First-principles data

compound; symmetry; system; method; remark; result; measured
MgCdZnO3; P3m1; +2% equibiaxial strain in (11-20); DFT (PBEsol); -; average electron effective mass 0.19 m_e; -
MoMnO4; Cmmm; -; PET-OMat-S (machine-learned potential); doubtful: it relaxed to a cell whose proportions differ from the given one's by over 8%; mean atomic volume 11 Å³/atom; MoMnO4 (C2/m): volume 14.23 Å³/atom (diffraction)
In3GaSe4; P3m1; -; PET-OMAD-S+D3(BJ) (machine-learned potential); -; bulk modulus K 36 GPa; -
BaSrZr2O6; Pmm2; -; DFT (PBEsol); -; elastic Debye temperature θD 509.0 K; -
PbMg3S4; R3m; at 4 GPa; DFT (PBE); -; relative volume variation -7.060 %; -
TaNbP2; Imm2; -3% equibiaxial strain in (010); DFT (PBE); without LO-TO splitting; top zone-centre optical mode 410 cm-1; -
NiAg2In; P3m1; at 2 GPa; DFT (PBEsol); -; mean atomic volume 16 Å³/atom; -
ScNbN2O; Cmmm; -; PW91; -; calculated minimum direct band gap 1.548 eV; -
α-quartz SiO2; P3221; -; HSEsol; -; calculated minimum direct band gap 7.875 eV; SiO2 (P42/mnm): optical gap 8.75 eV (single crystal, 290 K, optical absorption threshold)
thortveitite-type Mg2As2O7; -; -1.6% strain applied along the [100] axis; CHGNet 0.3.0 (machine-learned potential); -; mean atomic volume 12 Å³/atom; unstrained Mg2As2O7 (C2/m): volume 11.77 Å³/atom (diffraction)
Pb2ZrNbO6; R3m; -; SevenNet-l3i5 (machine-learned potential); -; bulk modulus K 124 GPa; -
MgZn3O4; P3m1; +2.4% biaxial strain in the (0001) plane; DFT (LDA); -; hole effective mass (harmonic mean over directions) 0.772 m_e; -
WMoS4; Pm; +2.4% biaxial strain parallel to (001), zero out-of-plane strain; PBE+D3(BJ); -; calculated E_gap 0.0 eV; unstrained WMoS4 (alloy, P63/mmc): band gap 1.4 eV (photoluminescence at ambient conditions)
PbZrO3; P4mm; -2.25% biaxial strain parallel to (001), zero out-of-plane strain; HSE06@PBE; -; calculated minimum direct band gap 3.818 eV; -
HfNbTi2O8; Cm; +1.5% equibiaxial strain in (001); DFT (PBE); -; "strain energy Es 5.578 meV atom⁻¹; average in-plane normal stress (+ tensile, − compressive) 4.347 GPa"; -
cubic NbN; -; -; DFT (PBEsol); -; "crystallographic density Dx 8.501 g cm⁻³; length of lattice vector a 4.371 Å; average of the 6 shortest interatomic distances from the Nb site 2.186 Å"; density 8.4 g/cm³ (fcc, 298 K), a = 4.394 Å (NaCl type, 298 K)
rutile TiO2; P42/mnm; -3% biaxial strain in the (001) plane; PW91; -; mean atomic volume 10 Å³/atom; unstrained TiO2 (P42/mnm): volume 10.41 Å³/atom (diffraction)
CoNi3Si4; R3; -1% equibiaxial strain in (0001); DFT (PBEsol); -; "mean density of states in a window of roughly ±0.2 eV centred on EF 0.269 states/eV per atom; strain energy Es 2.423 meV atom⁻¹; average in-plane normal stress (+ tensile, − compressive) -3.549 GPa"; -
TaO2; P42/mnm; on the lattice of HfO2; hybrid DFT (HSE06); -; calculated E_gap 0.0 eV; TaO2 (P42/mnm): band gap 0.3 eV (film, spectroscopic ellipsometry)
BiSb6; C2/m; -; DFT (LDA); -; mean atomic volume 29 Å³/atom; -
B2 RuAl; Pm-3m; +0.75% equibiaxial strain in (111); DFT (PBEsol); -; "length of lattice vector a 2.986 Å; crystallographic density Dx 7.986 g cm⁻³; average nearest-neighbour interatomic distance 2.565 Å; shortest Al nearest-neighbour distance 2.565 Å; longest Al–neighbour distance in the first coordination sphere 2.593 Å; strain component in the direction normal to (111) -0.463 %"; "unstrained RuAl (Pm-3m): a = 2.992 Å (diffraction); unstrained RuAl (CsCl type (B2), Pm-3m): density 7.87 g/cm³ (theoretical density)"
Fe2Co2PtNi3; Pmm2; -1.6% strain applied along the [100] axis; DFT (PBE); -; "mean density of states in a window of roughly ±0.2 eV centred on EF 0.751 states/eV per atom; spin polarization near the Fermi level -58.15 %; maximum local spin moment 2.970 μB; strain energy Es 1.504 meV atom⁻¹; axial stress under uniaxial loading (tensile positive) -2.354 GPa"; -
MoAg; Pmma; -; DFT (r2SCAN); -; mean atomic volume 16 Å³/atom; -
rock-salt RbCl; Fm-3m; -; DFT (PBE); -; "⟨ε∞⟩ 2.280; static refractive index n(0) averaged over directions 1.510; optical birefringence (extraordinary minus ordinary) 0.000"; electronic permittivity 2.2 (low temperature), refractive index 1.493 (β, at 589 nm)